Computed values

ordered Hf₀.₂Ti₀.₈N (Immm, no. 71) | PET-OMat-S (machine-learned potential) | formation energy -1.78 eV/atom
IrCo2Pt (P4/nmm) | MS-PBEl (remark: doubtful: it includes the strain energy of another functional's geometry) | formation energy 0.02 eV/atom
CsRbLiSb (P2₁/m, no. 11) | DFT-r2SCAN | formation energy -0.62 eV/atom
VNiGe (Pnma, no. 62) | PET-OMat-S (machine-learned potential) | formation energy -0.35 eV/atom
KCdBiCl₆ (P312, no. 149) | r2SCAN+SOC (remark: doubtful: it includes the strain energy of another functional's geometry) | formation energy -1.45 eV/atom
TaRuCu₃Pt (R3m, no. 160) | DFT-HSE06 (remark: doubtful: it includes the strain energy of another functional's geometry) | formation energy -0.05 eV/atom
CeSb (Fm3̄m, no. 225) | optPBE-vdW (remark: doubtful: it includes the strain energy of another functional's geometry) | formation energy -1.05 eV/atom [measured: formation enthalpy = -253 kJ/mol (powder, 300 K, calorimetry)]
Ca2MgNi2O6 (Amm2) | DFT-PBEsol | formation energy -1.88 eV/atom